First-principles data

compound; space group; case; method; remark; result; lab value
tetragonal BiOBr; P4/nmm, no. 129; -; B3LYP; it relaxed far from the starting structure; mean atomic volume 30.6 Å3/atom; volume = 20.64 Å³/atom (diffraction)
CaGa2O4; Pna21; -; DFT (PBEsol); -; clamped-ion dielectric permittivity ε(∞) 3.59; -
BaFeSi4O10; P4/ncc; -; AM05; -; calculated energy gap 0.92 eV; -
Ce15B8N25; R-3c, no. 167; -; r2SCAN meta-GGA; -; mean atomic volume 12.7 Å3/atom; volume = 13.38 Å³/atom (diffraction)
NaInO2; R-3m; -; PBE+D3; -; mean atomic volume 12.5 Å3/atom; -
hcp Zn; -; -; AM05; -; K0 82 GPa; bulk modulus = 59.8 GPa (300 K)
zinc-blende AlP; F-43m; -; rVV10; -; K0 81 GPa; bulk modulus = 95 GPa
Ca2MgSi2O7; P-421m, no. 113; -; HSE06 hybrid DFT; -; clamped-ion dielectric permittivity ε(∞) 2.65; -
A15 V3Ga; Pm-3n; -; revPBE+D3; -; length of lattice vector a 4.683 Å; a = 4.819 Å (A15)
KYbSiS4; P21, no. 4; -; DFT (PBEsol); -; mean atomic volume 23.8 Å3/atom; volume = 24.10 Å³/atom (298 K, diffraction)
Y3Sc2Al3O12; Ia-3d; -; vdW-DF-cx; -; mean atomic volume 11.7 Å3/atom; volume = 11.55 Å³/atom (diffraction)
Th7Rh3; P63mc, no. 186; -; rev-vdW-DF2; -; mean atomic volume 27.0 Å3/atom; volume = 27.40 Å³/atom (diffraction)
Eu2W3O12; C2/c, no. 15; on the r2SCAN structure; HSE06 hybrid DFT; on the structure from r²SCAN, of the electrons alone, at long wavelengths; "real part of the refractive index 1.94; birefringence Δn 0.0442"; -
Ag2WO4; Pnn2, no. 34; -; r2SCANh; -; mean atomic volume 13.7 Å3/atom; -
Zn2PN3; Cmc21; -; revPBE; -; E_f -0.22 eV per atom; -
RhSn2; I4/mcm, no. 140; -; DFT (PBE); -; "length of lattice vector a 6.494 Å; c lattice constant 5.763 Å"; a = 6.398, c = 5.643 Å (CuAl2 type, quenched from above 500 C)
Fe2(SeO3)3; P63/m, no. 176; -; DFT (PBEsol); -; "length of lattice vector a 7.918 Å; c lattice constant 7.336 Å"; a = 7.872, c = 7.326 Å (single crystal, single-crystal X-ray diffraction)
KAl3(SO4)2(OH)6; R-3m, no. 166; -; BEEF-vdW; -; mean atomic volume 10.0 Å3/atom; volume = 9.32 Å³/atom (diffraction)
perovskite KCoF3; Pm-3m; on the r2SCAN+rVV10 structure; PBEsol+U; on the structure from r²SCAN+rVV10, of the electrons alone, at long wavelengths; "real part of the refractive index 1.60; birefringence Δn 0.000"; refractive index = 1.475 (at 589 nm)
Ti2AlN; P63/mmc; -; SCAN; -; "length of lattice vector a 2.974 Å; c lattice constant 13.574 Å"; a = 2.989, c = 13.614 Å (211 MAX phase)
bertrandite Be4Si2O7(OH)2; -; -; optB86b-vdW; -; calculated energy gap 5.95 eV; -
NaI; Fm-3m, no. 225; -; BLYP; -; "highest phonon frequency as q → 0 including the nonanalytic term 152 cm-1; ωLO(Γ) 152 cm-1"; zone-centre LO phonon = 180 cm⁻¹ (NaCl type, infrared reflection analysis)
Na2Ti6O13; C2/m, no. 12; -; r2SCAN meta-GGA; -; "length of lattice vector a 15.147 Å; b lattice parameter 3.733 Å; c lattice constant 9.215 Å; angle β between lattice vectors a and c 98.94 °"; -
BiNbO4; Pnna; -; revPBE; -; clamped-ion dielectric permittivity ε(∞) 5.66; -